First-principles data

Calculations on the (2 0 -1) facet of InSb3Te6 (space group P21/m, monoclinic) with r²SCAN+rVV10 yield a surface energy γ of 0.3 J m⁻².
Calculations on the (10-12) surface of PdAl3O6H2 (space group P-3m1) with r²SCAN yield a vacuum work function of 4.9 eV.
With Boltzmann transport at a constant relaxation time (r²SCAN's bands fitted to HSE06's, with spin-orbit coupling), we obtain for RaSr2PbTe4 (space group Pmmm) (temperature: 600, bands: hse06, doping: 21) a thermoelectric power for 10²¹ electrons/cm³ at 600 K assuming a constant relaxation time of -33 uV/K, a conductivity mass for n-type doping of 10²¹ cm⁻³ at 600 K of 0.37 m0, a complexity factor N_v*K* for n-type doping of 10²¹ carriers/cm³ at 600 K of 1.8, a maximum n-type power factor at 600 K (τ = 10 fs) of 44.7 μW/(cm K²), a maximum n-type power factor along the best axis at 600 K (τ = 10 fs) of 128.1 μW/(cm K²) and an n-type power factor anisotropy at 600 K (best-axis peak over worst-axis value at the same doping) of 80.6.
With optB86b-vdW, we obtain for CsNa8Br (space group Amm2) a net magnetic moment μ of 0.0 Bohr magnetons per atom.
With r²SCAN, we obtain for RbGaSi7Te12 (space group P1, triclinic) (temperature: 300) a κ_ph ∥ c (300 K, BTE, r2SCAN) of 0.22 W/m-K.
Calculations on AgInS2 (AIS) (space group R3m, rhombohedral) with r²SCAN yield a volume per atom of 22 Å³ per atom. Experimentally, AgInS2 (R-3m) has a volume of 19.76 Å³/atom (diffraction).
Calculations on Ta3Mo4Re2Fe (space group P4/mmm, tetragonal) with r²SCAN yield a density of 14.29 g/cc, a signed distance to the hull of all other phases (positive above) of 119 meV per atom, a crystal binding energy relative to isolated atoms of 6.76 eV per atom and an electronic density of states at the Fermi level N(E_F) of 0.48 per eV per atom.
With HSE, we obtain for HfZrO2S2 (space group P4mm, tetragonal) (wavelength: 193) a HSE06 refractive index at 193 nm of 2.80 and a birefringence Δn (λ = 193 nm, HSE06 bands) of 0.168.
With HSE, we obtain for K3TmO3 (space group C2/m) (remark: 4f levels left out) a calculated E_g^dir of 3.65 eV.
With HSE, we obtain for LiMg3Be7BN8 (space group P3m1, trigonal) a density of 3.02 g/cc and a signed distance to the hull of all other phases (positive above) of 37 meV per atom.
With GGA-PBEsol, we obtain for Lu3HfN4 (space group Pm-3m, cubic) a net magnetic moment μ of 0.0 Bohr magnetons per atom.
Calculations on Y2Pt6Ge (space group C2/m, monoclinic) with r²SCAN yield a density of 14.56 g/cc, a signed distance to the hull of all other phases (positive above) of 8 meV per atom, a crystal binding energy relative to isolated atoms of 6.17 eV per atom and an electronic density of states at the Fermi level N(E_F) of 0.36 per eV per atom.
Calculations on MgZnCl4 (space group I41cd) with r²SCAN yield a volume per atom of 28 Å³ per atom.
With r²SCAN, we obtain for MnFeCo4GaSi (space group P4/mmm) a volume per atom of 11 Å³ per atom.
Calculations on Li4Al3NbO8 (space group P63/mmc, hexagonal) with TASK yield a calculated band gap E_g of 2.5 eV.
Calculations on the (10-10) facet of Ca2PbO4 (calcium orthoplumbate) (space group P-62m, hexagonal) with r²SCAN yield an IP of 6.1 eV.
Calculations on HfTaC2 (space group R-3m, rhombohedral) with GGA-PBEsol yield a density of 13.82 g/cc, a signed distance to the hull of all other phases (positive above) of -14 meV per atom and an electronic density of states at the Fermi level N(E_F) of 0.28 per eV per atom. Experimentally, Ta0.5Hf0.5C (alloy, rock salt, Fm-3m) has a density of 13.6 g/cm³ (X-ray diffraction).
With r²SCAN+U, we obtain for Cu3WO6 (space group Pa-3, cubic) (temperature: 300) a four-phonon scattering fraction for heat-carrying modes at 300 K from the Boltzmann transport equation with r2SCAN+U of 15.3 % and a Λ_50 (r2SCAN+U phonon BTE, 300 K) of 56.8 nm.
Calculations on Ag3Ru4Te8Cl3 (space group Pmn21, orthorhombic) with r²SCAN yield a formation energy of -0.4 eV per atom.
Calculations on CaPdSi3 (space group I4mm) with GGA-PBEsol yield a shear modulus μ of 38 GPa and an elastic modulus (E) of 101 GPa.
With r²SCAN+rVV10, we obtain for the (2 0 -1) facet of Bi2Mo3Te3 (space group C2/m, monoclinic) an IP of 4.4 eV.
With r²SCAN, we obtain for Na2Hf3S6 (space group C2/m, monoclinic) a √⟨v_F²⟩ of 5.72 10⁵ m/s, an intraband plasma frequency for a-axis polarisation of 4.31 eV, a plasma frequency ω_p along b of 4.34 eV and a plasma energy along the c direction of 1.59 eV.
Calculations on the (1 1 0) facet of Cd3Zn5Br16 (space group C2, monoclinic) with r²SCAN+rVV10 (remark: may be polar) yield a surface energy γ of 0.4 J m⁻².
Calculations on the (1 0 0) facet of Ba2HfNbO6 (space group Fm-3m, cubic) with GGA-PBEsol yield a surface energy γ of 1.2 J m⁻².
With the Boltzmann equation for a metal (r²SCAN, scaled by Ziman's formula, with PBEsol's spin-orbit correction), we obtain for HfNbC (space group Pmn21, orthorhombic) a phonon-limited resistivity at 77 K from the Ziman formula (r2SCAN, including any spin-orbit correction) of 4.14 μΩ-cm.
With r²SCAN, we obtain for ScAl(BO3)2 (space group R-3) a net magnetic moment μ of 0.0 Bohr magnetons per atom.
Calculations on the (210) surface of ScRu2Sb (space group Fm-3m) with GGA-PBEsol yield a surface energy γ of 2.3 J m⁻².
Calculations on Y5Mo2O12 (space group C2) with r²SCAN+U yield a volume per atom of 13 Å³ per atom. As measured, Y5Mo2O12 (C2/m) has a volume of 13.10 Å³/atom (diffraction).
Calculations on Cs2AgTaTe4 (space group C2, monoclinic) with DD-r²SCANH with spin-orbit coupling yield a calculated band gap E_g of 2.3 eV.
Calculations on BeAl2O4 (beryllium aluminum oxide) (space group Fd-3m, cubic) (temperature: 300) with r²SCAN yield a lattice thermal conductivity along the most conductive direction at 300 K (BTE, r2SCAN) of 35.00 W/m-K, a r2SCAN-BTE orientationally averaged lattice thermal conductivity at 300 K in the isotopically pure limit of 35.17 W/m-K, a fractional four-phonon contribution to the inverse lifetime of heat-carrying phonons at 300 K from Boltzmann transport theory at the r2SCAN level of 4.0 %, a phonon MFP at 50% of cumulative κ_L at 300 K from the Boltzmann transport equation with r2SCAN of 48.2 nm, a lattice contribution to the thermal conductivity along a at 300 K (Boltzmann transport, r2SCAN functional) of 35.00 W/m-K and a lattice thermal conductivity along the b axis at 300 K (BTE, r2SCAN) of 35.00 W/m-K. Experimentally, BeAl2O4 (alexandrite, Pnma) has a thermal conductivity of 0.23 W/(cm K), or 23 W/(m K) (300 K).
Calculations on ZnBe2V2O8 (space group P-3, trigonal) (temperature: 300) with Boltzmann equation in the hybrid HSE06 yield an orientationally averaged κ_ph at T = 300 K from the BTE with HSE06 force constants of 6.06 W/m-K, a HSE06 lattice thermal conductivity along the least conductive direction at 300 K of 5.20 W/m-K, a κ_ph anisotropy ratio (max/min, 300 K, HSE06-BTE) of 1.25, a phonon ⟨Γ/ω⟩ at 300 K (HSE06, BTE) of 1.87 % and a relative coherence contribution to the lattice thermal conductivity at 300 K (BTE, HSE06) of 5.65 %.
With Ziman's formula (on r²SCAN's electron-phonon coupling, with PBEsol's spin-orbit correction), we obtain for Ac2MgIn (space group Fm-3m, cubic) (spin-orbit: if heavy) a phonon-limited TCR at 300 K (r2SCAN, including any SOC correction) of 0.342 % per K.